{"formula": "B11 TiAg", "sg": "P4/nmm", "xc": "HSE06", "calculated E_g [eV]": 0.00}
{"formula": "ordered Ga2Ge0.5Si0.5O5", "sg": "P-1", "xc": "HSE06", "calculated width of the largest electronic gap close to E_F [eV]": 4.854, "calculated energy gap between occupied and unoccupied states [eV]": 4.854}
{"formula": "Pd8Au", "sg": "I4/mmm", "case": "(100) surface, 8.3 Å film", "xc": "r2SCAN", "nearest-neighbor distance averaged over all atoms [Å]": 2.702, "z_max − z_min of the slab's atomic positions [Å]": 6.808, "minimum atomic pair distance r_min [Å]": 2.696}
{"formula": "ordered Hf0.5Zr0.5ZnGa2", "sg": "I4/mmm", "xc": "r2SCAN", "compression modulus [GPa]": 116}
{"formula": "RbPbTlBr6", "sg": "P312", "case": "(11-20) surface, 11.3 Å film", "xc": "mBEEF", "CBM depth below vacuum [eV]": 5.28}
{"formula": "PdSn4", "sg": "Ccce", "xc": "BEEF-vdW", "enthalpy of formation [eV/atom]": -0.20, "experiment": "formation enthalpy -135 kJ/mol"}
{"formula": "CoPd3Ni3 (0 1 0) surface", "sg": "Imm2", "case": "8.9 Å film", "xc": "PBEsol", "net magnetization [μ_B/atom]": 0.73}
{"formula": "Pd2Ga2Al", "case": "(10-10) film, about 11 Å thick (on the ordered crystal's own axes), with Zn for the outermost Ga", "xc": "PBEsol", "nearest-neighbor distance averaged over all atoms [Å]": 2.500, "vertical height h between the lowest and highest atoms [Å]": 9.534, "substituent–host NN distance in the slab [Å]": 2.515}
{"formula": "A15 V3Ge", "sg": "Pm-3n", "case": "Mo substituting for Ge, 1 in 8", "xc": "r2SCAN", "lattice constant a [Å]": 4.742, "⟨d⟩ from the doped site to its 12 NNs [Å]": 2.669, "relative change in volume per atom [%]": 0.406}
{"formula": "HfZrS2Se2", "sg": "C2/m", "case": "sheet, 3 layers", "xc": "HSE06+D3(BJ)", "calculated E_g [eV]": 1.41}
{"formula": "Li4WO5", "sg": "P-1", "case": "Pb-on-Li substitution (Pb_Li) (site 2 of 5), 1 in 16", "xc": "EV93", "total spin moment m_s of the cell [μ_B]": 0.995, "maximum spin magnetic moment on a single atom [μ_B]": 0.209}
{"formula": "Mn2CoO6", "case": "Fe-on-Mn substitution (Fe_Mn) in a sheet, 1 in 8", "xc": "PBEsol", "remark": "doubtful: the moment doesn't fit the electron count, so bands are partly filled on this k-mesh", "total spin moment m_s of the cell [μ_B]": 20.74, "maximum spin magnetic moment on a single atom [μ_B]": 2.451}